First-principles data

formula	space group	observed	method	remark	volume [Å³ per atom]
SiC (silicon carbide)	Cm	SiC (R3m): volume = 10.35 Å³/atom (diffraction)	non-SCC DFTB (tight binding)	doubtful: it relaxed to a cell whose proportions differ from the given one's by over 8%	12.1
KInO2	P63/mmc	-	PBEsol	-	14.4
Sr4As3PF4	Cm	-	r2SCAN+D3(BJ)	-	20.0
NiAuTe4	P2/m	-	r2SCAN	-	26.3
Ca5Ga2N4	Cmce	-	r2SCAN	-	17.4
LaCuO3	Pbcm	LaCuO3 (P4/mmm): volume = 11.59 Å³/atom (diffraction)	r2SCAN+D3(BJ)	-	13.7
Lu3Au5	P-62m	-	optB88-vdW	-	21.3
Rh3NiB2	C2/m	-	PBEsol	-	11.1
Lu4Te3S2O2	C2	-	r2SCAN	-	24.4
Fe2Co3Si3	Amm2	-	PBEsol	-	10.3
La2Ag2O5	C2/m	-	r2SCAN	-	15.2
Ag2SnSeTe2	Cmc21	-	r2SCAN	-	31.6
K2PbMoWO8	R3m	-	HSE06	-	17.2
Hf2CuAuZn8	Immm	-	r2SCAN	-	15.3
Ce3SnS8	Pm-3m	-	SevenNet-0 (machine-learned potential)	-	23.4
Au2Zn3	P-3m1	-	r2SCAN+D3(BJ)	-	16.9